With PBE+D3(BJ), we obtain for SbScSe$_{2}$Te [R3m] a V/N of 26.6 A^3/atom.

With DFT-LDA, we obtain for ordered In$_{0.5}$Ga$_{0.25}$Al$_{0.25}$Sb [R3m] (-1.5% uniaxial strain along [11-20]) a V/N of 30.7 A^3/atom.

Calculations on Ba$_{2}$NbO$_{6}$Sc [P4/mmm] (+0.8% biaxial strain in the (001) plane) with DFT-LDA yield a V/N of 13.8 A^3/atom.

Calculations on Nb$_{2}$O$_{5}$ [Pbam] with r2SCAN meta-GGA yield a V/N of 17.2 A^3/atom. Experiment gives Nb2O5 (C2/c) a volume of 11.91 Å³/atom (diffraction).

Calculations on AsGa$_{3}$In$_{4}$N$_{6}$ [R3m] with DFT (PBEsol) yield a V/N of 15.1 A^3/atom.

Calculations on ordered MoS$_{1.5}$Te$_{0.5}$ [P$\bar{3}$m1] (P3m1 order with 5% unlike pairs) with PBE+D3(BJ) yield a V/N of 18.9 A^3/atom.

Calculations on ErZn$_{5}$ [P6/mmm] (-1% uniaxial strain along [0001]) with MACE-MPA-0 (machine-learned potential) yield a V/N of 16.5 A^3/atom. Experimentally, unstrained ErZn5 (P6/mmm) has a volume of 17.54 Å³/atom (diffraction).

Calculations on ordered PbS$_{0.25}$Se$_{0.5}$Te$_{0.25}$ [R3m] (+0.5% biaxial strain in the (0001) plane) with PET-OMat-S (machine-learned potential) yield a V/N of 30.7 A^3/atom.

Calculations on CNNbTa [Cm] (-2.4% uniaxial strain along [100]) with optB88-vdW yield a V/N of 11.2 A^3/atom.

With DFT (PBEsol), we obtain for InGa2AlO6 [Cm] a V/N of 11.1 A^3/atom.

With PET-MAD-S 1.6 (machine-learned potential), we obtain for AlCd [Pm$\bar{3}$m] a V/N of 19.6 A^3/atom.

Calculations on Ga$_{8}$N$_{2}$P$_{5}$Sb [R3m] with PET-OMAD-S (machine-learned potential) yield a V/N of 18.7 A^3/atom.